Calculated properties

formula  symmetry  system  measured  method  remark  result
SnPt2Te6  -  2D form  -  GGA-PBE  -  ionization potential 4.72 eV
ScY2N3  P-3m1  -  -  GGA-PBEsol  doubtful  GH 134.4 GPa; Hill-averaged Young's modulus 323.5 GPa; elastic modulus C11 356.0 GPa; elastic modulus C12 94.65 GPa; elastic modulus C13 91.42 GPa; elastic modulus C33 366.4 GPa
β-Si3N4  -  started as P63/m  formation enthalpy -828 kJ/mol (powder, 298.15 K, fluorine combustion calorimetry)  DFT-LDA  doubtful: it includes the strain energy of another functional's geometry  enthalpy of formation -1.51 eV per atom
orthorhombic ordered IrGe0.5Si0.5  Pmn21, orthorhombic  -1% uniaxial strain along [100]  -  GGA-PBEsol  -  a-axis lattice constant 3.327 Å; lattice parameter b 5.596 Å; unit-cell parameter c 6.304 Å; crystal density 13.73 g cm⁻³; nearest-neighbor distance averaged over all atoms 2.451 Å; shortest center-to-vertex distance in the Ge coordination polyhedron 2.474 Å
Sb4SeTe5  Cm  -  -  PBE+D3(BJ)  -  a-axis lattice constant 15.02 Å; lattice parameter b 4.207 Å; unit-cell parameter c 9.564 Å; crystal density 6.644 g cm⁻³; nearest-neighbor distance averaged over all atoms 2.852 Å; interaxial angle β in the conventional cell 95.06 degrees
monoclinic Sc2SbFeO6  Cm, monoclinic  -  -  DFT-LDA  doubtful  harmonic mean of the directional hole effective masses 1.476 m_0
rhombohedral ScInAl2O6  R3, rhombohedral  -  -  WC  -  calculated energy gap 3.26 eV
monoclinic Y2GeSiO7  C2/m, monoclinic  -3% uniaxial strain along [100]  -  GGA-PBEsol  -  effective mass of electrons 0.48 m_0
AlSbO4  P63mc  -  -  GGA-PBEsol  -  calculated minimum direct band gap 2.636 eV
tetragonal SrCaSn2O6  P4/mmm, tetragonal  -  -  GGA-PBE  without LO-TO splitting  ω_max(Γ) 778 cm^-1
wurtzite InAs  -  -  InAs (F-43m): volume 27.79 Å³/atom (diffraction)  GGA-PBE  -  mean atomic volume 29.6 Å³ per atom
SiPH6F  -  2D form  -  r²SCAN  -  height difference Δz between the highest and lowest atoms 3.129 Å; a-axis lattice constant 5.185 Å; avg. NN distance at the Si site (3 neighbors) 1.479 Å
skippenite (Bi2Se2Te)  R-3m, rhombohedral  -  Bi2Se2Te (alloy, R-3m): band gap 0.25 eV (ARPES at 10-80 K)  HSE03  -  calculated minimum direct band gap 0.870 eV
TiO2-II  -  -  TiO2 (Pbcn): band gap 3.18 eV (powder, nanostructure, valence-loss EELS and UV-VIS diffuse reflectance)  DFT-LDA  -  calculated energy gap 2.63 eV
β-cristobalite SiO2  I-42d  +1% biaxial strain in the (001) plane  unstrained SiO2 (P3221): volume 12.58 Å³/atom (298 K, diffraction)  DFT-LDA  -  mean atomic volume 15.0 Å³ per atom
hexagonal Bi2GaInS6  P-6m2, hexagonal  -1.5% uniaxial strain along [0001]  -  GGA-PBEsol  -  strain averaged over the two transverse directions 0.590 %
In2Ga5P2Sb5  Cm  -  -  PET-OMAD-S (machine-learned potential)  without LO-TO splitting  ω_max(Γ) 322 cm^-1
monoclinic InSe  -  -  bulk modulus 44 GPa (equation-of-state fit)  DFT-LDA  -  bulk modulus 45 GPa
orthorhombic ordered AlP0.8Sb0.2  Imm2, orthorhombic  -  -  GGA-PBE  -  enthalpy of formation -0.50 eV per atom
orthorhombic ordered Ga0.5Al0.5N  Pmn21, orthorhombic  -  -  MACE-MPA-0+D3(BJ) (machine-learned potential)  -  Debye temperature derived from elastic moduli 710.3 K
orthorhombic GeO  Cmc21, orthorhombic  at 2 GPa  -  rev-vdW-DF2  -  mean atomic volume 14.1 Å³ per atom
Ta5VN6  P-6  -  -  rev-vdW-DF2  -  density of states within about 0.4 eV of the Fermi energy 0.176 states/eV per atom
InGa5P3As3  Pm  +3% uniaxial strain along [001], other dimensions held  -  MS2  -  calculated minimum direct band gap 0.803 eV
tetragonal LuBi2O4Cl  P4/mmm, tetragonal  -1.5% biaxial strain in the (001) plane  -  GGA-PBE  -  lowest Γ-point phonon frequency excluding acoustic modes (imaginary reported as negative) 56.08 cm^-1; average ε∞ 5.412